| Crystal | Space group | System | experiment | Method | Remark | Result |
|---|---|---|---|---|---|---|
| AgTl3Te2 | P2_1/c, no. 14 | Hg substituting for Tl (12-fold site), 1 out of 12 | - | HSE06 hybrid DFT | doubtful: it includes the strain energy of another functional's geometry | substitution energy 1.13 eV |
| BaZrN2 | I-42d, no. 122 | - | BaZrN2 (P4/nmm): band gap 1.97 eV (polycrystal, optical absorption edge) | AM05 | - | calculated widest gap near the Fermi level 2.182 eV; calculated gap between filled and empty levels 2.182 eV |
| Ba4Pd3 | I-43d | neutral Ba vacancy, 28-atom cell | - | BEEF-vdW | - | density of states within about 0.4 eV of the Fermi level 0.510 states/eV per atom |
| LaPd8In2 | P-1, no. 2 | (010) slab, 6.2 Å thin film | - | AM05 | doubtful | density of states within about 0.2 eV of the Fermi level 0.353 states/eV per atom |
| RbNaO | P4/nmm, no. 129 | - | - | PET-MAD-S 1.6 (machine-learned potential) | - | volume 17.9 Å³ per atom |
| CuAg3Bi2O8 | P-1, no. 2 | - | - | DFT (PBEsol) | - | calculated band gap 0.00 eV |
| Nb5WC3N3 | P3m1, no. 156 | O substituting for N (site 2 of 3), 1 out of 12 | - | r2SCAN meta-GGA | - | lattice constant a 2.978 Å; lattice constant c 17.24 Å; mean distance from the doped site to its 6 nearest neighbours 2.264 Å; change in volume per atom 0.193 % |
| D019 Fe3Ga | - | Mn substituting for Fe, 1 out of 18 | - | MACE-MPA-0 (machine-learned potential) | - | substitution energy 0.02 eV |
| YZnGa2 | P4/mmm, no. 123 | neutral Zn-on-Ga antisite, vs. pure elements, 32 atoms/cell | - | PET-OMAD-S (machine-learned potential) | - | defect formation energy 0.48 eV |
| YBi3C6N12 | R3, no. 146 | - | - | HSE06 hybrid DFT | - | calculated band gap 3.24 eV |
| HfAuN | R-3m, no. 166 | - | - | DFT (PBEsol) | - | lowest optical phonon at the zone centre (negative if imaginary) 62.65 cm⁻¹ |
| La4AuBr5 | C2/m, no. 12 | - | - | r2SCAN+SOC | - | density of states within about 0.2 eV of the Fermi level 0.517 states/eV per atom |
| PtNi3Al4 | I4/mmm, no. 139 | - | - | r2SCAN+SOC | - | density of states within about 0.4 eV of the Fermi level 0.429 states/eV per atom |
| HfZrCTe | P6_3mc, no. 186 | neutral Te-on-Hf antisite, supercell size: 32 atoms | - | r2SCAN meta-GGA | - | density of states within about 0.4 eV of the Fermi level 0.269 states/eV per atom |
| MnFeSi | P-62m | (10-10) surface, 16.4 Å film | - | HSEsol | - | density of states within about 0.2 eV of the Fermi level 0.278 states/eV per atom; spin polarisation near the Fermi level -32.77 %; largest spin moment on one atom 3.833 μB |
| Sc2Te3 | Fddd, no. 70 | - | - | DFT (PBEsol) | - | energy of formation -1.23 eV per atom |
| MnRhP | Pnma | (001) surface, 3.5 Å film | - | PBEsol+DMFT | - | largest lasting moment of a d shell in the paramagnet 3.742 μB; largest instantaneous moment of a d shell 3.854 μB |
| HfNb2Pd15Si3 | Cmmm, no. 65 | - | - | r2SCAN meta-GGA | - | density 10.52 g/cm³; mean distance to the nearest neighbour 2.546 Å; lattice constant a 5.590 Å; lattice constant b 16.81 Å; lattice constant c 6.871 Å; mean distance from Nb to its 12 nearest neighbours 2.796 Å |
| Li4CuNCl2 | Immm, no. 71 | (100) slab, 9.0 Å thin film | - | HSEsol | - | calculated smallest direct gap 0.598 eV |
| Fe7Ni | R-3m, no. 166 | neutral Fe vacancy (site 2 of 4), supercell size: 32 atoms | - | PBEsol+DMFT | - | largest lasting moment of a d shell in the paramagnet 2.341 μB; largest instantaneous moment of a d shell 2.652 μB |
| Mg2Co2Ge | P4/mbm, no. 127 | - | - | HSEsol | - | density of states within about 0.4 eV of the Fermi level 0.278 states/eV per atom; spin polarisation near the Fermi level -11.89 %; largest spin moment on one atom 1.787 μB |
| Ga4Al2P3As3 | Pm, no. 6 | Sn substituting for P (site 1 of 3), 1 out of 6 | - | SevenNet-l3i5 (machine-learned potential) | - | substitution energy 1.77 eV |
| BaPdInGa | R3m, no. 160 | - | - | DFT (PBEsol) | - | volume 26.1 Å³ per atom |
| Sr2CoTaO6 | Fm-3m, no. 225 | Rb substituting for Sr, 1 out of 8 | - | AM05+U | doubtful: the cells may be in different spin or electronic states, so their differences needn't come from the stated change | net spin moment of the cell 17 μB; largest spin moment on one atom 3.146 μB |
| SnSiCo6Ge4 | P6/mmm, no. 191 | - | - | r2SCAN meta-GGA | - | volume 13.7 Å³ per atom |
| EuRu2As2 | I4/mmm, no. 139 | (101) slab, 7.7 Å thin film | - | DFT (PBEsol) | - | net moment 1.37 μB per atom |
| La2Y2Lu2O9 | P-3m1, no. 164 | - | - | DD-RSH-CAM | - | calculated widest gap near the Fermi level 6.664 eV; calculated gap between filled and empty levels 6.664 eV |
| In4Au8BiSb3 | Fmm2, no. 42 | - | - | PET-OMat-S (machine-learned potential) | - | bulk modulus 67 GPa |
| TiIrNi2Ge2 | P4mm, no. 99 | - | - | r2SCAN+rVV10 | - | volume 13.4 Å³ per atom |
| SnGe3Si3 | Cm, no. 8 | Mn substituting for Si (site 5 of 6), 1 out of 18 | - | DFT (PBEsol) | doubtful: the moment doesn't fit the electron count, so bands are partly filled on this k-mesh | calculated gap between filled and empty levels 0.000 eV |
| Pd5InGe | P4/mmm, no. 123 | Ag substituting for Pd (12-fold site), 1 out of 20 | - | MACE-MPA-0 (machine-learned potential) | - | substitution energy 0.55 eV |
| LiSn3BiTe5 | R3m, no. 160 | (11-20) slab, 4.4 Å thin film | - | HSE06 hybrid DFT | - | calculated band gap 1.56 eV |